Simulation summary

When diaspore (AlO(OH)) (space group Pnma) is calculated with r2SCAN+D3, the ΔH_f is -2.54 eV atom⁻¹. As measured, it has a formation enthalpy of -1000 kJ/mol (α, orthorhombic, 298.15 K).
We ran HSEsol on tetragonal zircon BiVO4 (space group I41/amd) and found that its ΔH_f is -2.02 eV atom⁻¹.
We ran BEEF-vdW on Th3N4 (thorium(IV) nitride) (space group R-3m) and found that its ΔH_f is -1.59 eV atom⁻¹. Experiment gives it a formation enthalpy of -1290 kJ/mol, or -1.91 eV/atom (298 K).
We ran rVV10 on B33 ZrPd and found that its ΔH_f is -0.63 eV atom⁻¹. As measured, ZrPd (Cm) has a formation enthalpy of -122.6 kJ/mol (high-temperature mixing calorimetry at 1400 K).
We ran revPBE+D3 on AlB2-type magnesium diboride and found that its ΔH_f is -0.23 eV atom⁻¹. Experiment gives it a formation enthalpy of -55.66 kJ/mol (calorimetry).
When Pd2Ga (space group Pnma) is calculated with vdW-DF3-opt2, the ΔH_f is -0.62 eV atom⁻¹. Experimentally, Pd2Ga (Pnma) has a formation enthalpy of -193.2 kJ/mol (powder, direct synthesis calorimetry).
We ran rVV10 on Tb4GaSbS9 (space group Aea2) and found that its ΔH_f is -1.64 eV atom⁻¹.
We ran r2SCAN+U, corrected for spin-orbit coupling on CuHg(SeO3)2 (space group P21/c) and found that its ΔH_f is -0.83 eV atom⁻¹.